Task: estimate the SevenNet-l3i5 (machine-learned potential) result for WSe₃ (space group #221).
Answer: structural energy difference relative to the P4/ncc form 405.6 meV per atom

Q: What does AM05 give for SnGeBi₂Te₅ (space group #160) (+1.5% shear deformation between [11̄00] and [0001]) (remark: doubtful: the k-points may have missed a band edge, or a crossing of bands)?
A: The calculated lowest direct band-gap energy E_dir is 0.364 eV.

Q: What does DFT (PBEsol) give for Sn₂PbBaO₆ (space group #25)?
A: The average volume per atom is 14.0 A^3/atom.

Q: What does DFT (PBE) give for PtIrGeSi (space group #6)?
A: The average volume per atom is 15.6 A^3/atom.

Q: What does rev-vdW-DF2 give for PbGe₃Se₄ (space group #6) (under biaxial strain of -1.5% in the (001) plane)?
A: The harmonic mean of the directional hole effective masses is 0.367 m0, the energy difference ΔE with respect to the unstrained lattice is 3.200 meV per atom and the average of the two in-plane principal stresses (tension taken as positive) is -1.310 GPa.

Q: What does HSE06@PBE give for CdSr₃F₈ (space group #221)?
A: The calculated lowest direct band-gap energy E_dir is 6.968 eV.

Measurements on unstrained Ag2O (Pn-3m) find a volume of 17.98 Å³/atom (diffraction).
Task: estimate the DFT (PBE) result for cuprite-type Ag₂O (+1.5% axial strain in the [110] direction).
Answer: average volume per atom 18.8 A^3/atom

As measured, FeTiO3 (R-3) has an ordered moment of 4 μB (for Fe, approximate, neutron diffraction).
Q: What does DFT (PBEsol) give for ilmenite (FeTiO₃)?
A: The mean density of states in a window of roughly ±0.2 eV centred on EF is 0.386 states/eV per atom, the spin polarization near the Fermi level is -100 % and the maximum site-projected spin moment is 3.350 Bohr magnetons.

Q: What does r2SCAN meta-GGA give for Ni₂PdPtGe₄ (space group #6) (under biaxial strain of -2% in the (001) plane)?
A: The maximum first-shell bond length around platinum is 2.958 Å and the lattice strain perpendicular to the (001) planes is 2.219 %.

Q: What does DFT (PBEsol) give for ordered ZnS₀.₅Te₀.₅ (space group #156) (remark: without LO-TO splitting)?
A: The highest Γ-point phonon frequency is 299 1/cm.

Task: estimate the DFT (PBEsol) result for hcp Ni (under biaxial strain of +3% in the (0001) plane).
Answer: lattice strain perpendicular to the (0001) planes -2.290 %

Q: What does r2SCAN+D3(BJ)-ATM give for NbHfSr₂O₆ (space group #123) (at 6 GPa)?
A: The mean density of states in a window of roughly ±0.2 eV centred on EF is 0.216 states/eV per atom.

Task: estimate the r2SCAN meta-GGA result for Ti₂SnPbO₆ (space group #123).
Answer: ρ_calc 7.081 g/cm3, mean nearest-neighbour (NN) spacing 2.127 Å, cell parameter a 5.558 Å, c-axis length 3.929 Å and ⟨d⟩ from the Sn site to its 12 NNs 2.775 Å

In experiments on unstrained C (diamond, Fd-3m), the band gap is 5.4 eV (298 K).
Q: What does PBEsol0 give for C (space group Fd-3m) (+3.6% biaxial strain in the (001) plane, other dimensions held)?
A: The calculated band gap is 4.90 eV.

Q: What does DFT (PBEsol) give for Cd8S5Se3 (space group P3m1)?
A: The formation energy from the elements is -0.61 eV atom⁻¹.

Task: estimate the DFT (PBE) result for NbAlMg₂O₆ (space group #146) (ordered R3 structure with 46% unlike-atom pairs).
Answer: average volume per atom 10.5 A^3/atom

Task: estimate the GW (G0W0@PBEsol) result for GeSi3O8 (space group C2/m).
Answer: calculated band gap 6.61 eV

Q: What does DFT (PBEsol) give for ScInN2 (space group P-3m1)?
A: The harmonic mean of the directional hole effective masses is 0.404 m0 and the total energy with respect to the P3m1-ordered phase is -9.779 meV per atom.

In the lab, ErAs (Fm-3m) shows a volume of 23.54 Å³/atom (diffraction).
Task: estimate the MACE-MPA-0 (machine-learned potential) result for ErAs (space group #225).
Answer: average volume per atom 24.0 A^3/atom

Q: What does HSE06 hybrid DFT give for SnGe4SiN8 (space group C2/m)?
A: The calculated lowest direct band-gap energy E_dir is 2.511 eV.

Task: estimate the DFT (PBE) result for ordered Ba₁.₅Sr₀.₅OBr₂ (space group #8).
Answer: calculated lowest direct band-gap energy E_dir 3.410 eV

Task: estimate the DFT-LDA result for B₃Sb₂As (space group #44) (under biaxial strain of -1.5% in the (001) plane).
Answer: electron band mass 0.29 m0

Q: What does DFT (PBEsol) give for PdPtGeSi (space group Pmm2) (on the lattice of PdNiGeSi)?
A: The mean density of states in a window of roughly ±0.2 eV centred on EF is 0.167 states/eV per atom and the average band velocity magnitude at EF is 8.463 10⁵ m/s.

When ZnS (F-43m) is measured, the volume is 19.09 Å³/atom (diffraction).
Q: What does DFT (PBEsol) give for zinc-blende ZnS (space group F-43m)?
A: The average volume per atom is 19.2 A^3/atom.

Experiment gives unstrained In2O3 (Ia-3) an electron mass of 0.3 m_e (crystalline).
Task: estimate the DFT (PBE) result for Rh2O3(III)-type In₂O₃ (+3% (001) biaxial strain, out-of-plane dimension fixed).
Answer: electron band mass 0.11 m0

Task: estimate the HSE06 hybrid DFT result for ordered Cd₀.₅Hg₀.₅Te (space group #115) (+2% axial strain in the [100] direction).
Answer: calculated lowest direct band-gap energy E_dir 0.486 eV

Q: What does DFT (PBE) give for AuOsYLu (space group #216) (remark: without LO-TO splitting)?
A: The highest Γ-point phonon frequency is 178 1/cm.

Task: estimate the DFT (PBE) result for ordered CaHf₀.₅Zr₀.₅O₃ (space group #87).
Answer: calculated band gap 4.03 eV

Q: What does PET-OMAD-S (machine-learned potential) give for NbZrHf₂O₈ (space group #25) (under biaxial strain of -1% in the (001) plane)?
A: The energy difference ΔE with respect to the unstrained lattice is 4.044 meV per atom and the average of the two in-plane principal stresses (tension taken as positive) is -6.027 GPa.

Q: What does r2SCAN meta-GGA give for Mn₂La₂O₇ (space group #36)?
A: The maximum site-projected spin moment is 2.850 Bohr magnetons.

Q: What does PBE+D3(BJ) give for A-La₂O₃ (under biaxial strain of -3% in the (0001) plane)?
A: The harmonic mean of the directional hole effective masses is 1.290 m0.

Experimentally, unstrained Al2O3 (sapphire, R-3c) has a band gap of 8.86 eV (perpendicular orientation).
Q: What does GW (G0W0@PBE) give for α-Al₂O₃ (under biaxial strain of -3.6% in the (0001) plane)?
A: The calculated band gap is 9.27 eV.